DFT results

1. Mg3NiO4 (space group R-3m, no. 166): r2SCAN+U+rVV10 volume 9.2 Å³ per atom
2. TbReCo (space group P3m1, no. 156): r²SCAN volume 17.1 Å³ per atom
3. CaSnN2 (space group Pca21, no. 29): r2SCAN+rVV10 volume 15.8 Å³ per atom
4. LuZnHfN3 (space group P63mc, no. 186): r2SCAN+rVV10 volume 12.4 Å³ per atom
5. Sr6Mn5O16 (space group Cmce): r2SCAN+U volume 12.6 Å³ per atom
6. Ce3Be3Al2O12 (space group Ia-3d, no. 230): r²SCAN volume 10.3 Å³ per atom
7. schafarzikite-type ZnSb2O4: r2SCAN+rVV10 volume 15.2 Å³ per atom [observed: volume 15.28 Å³/atom (diffraction)]
8. AgIn (space group Cmcm, no. 63): r2SCAN+rVV10 volume 20.5 Å³ per atom
9. LaCoN2 (space group I-42d, no. 122): r²SCAN volume 13.2 Å³ per atom
10. Hf2Ti3GeO12 (space group Pc, no. 7): r²SCAN volume 10.3 Å³ per atom
11. KIn2As2 (space group R-3m): vdW-DF3-opt2 volume 30.0 Å³ per atom
12. Mg2VWO6 (space group P1): r2SCAN+U volume 10.6 Å³ per atom
13. ReIrB2 (space group Imm2): r²SCAN volume 10.5 Å³ per atom
14. ZnBe4Te5 (space group I-4m2): HSE volume 23.6 Å³ per atom
15. LiPtAsO5 (space group P-1, no. 2): r²SCAN volume 11.1 Å³ per atom
16. MnCoZn2 (space group I4/mmm, no. 139): r²SCAN volume 12.8 Å³ per atom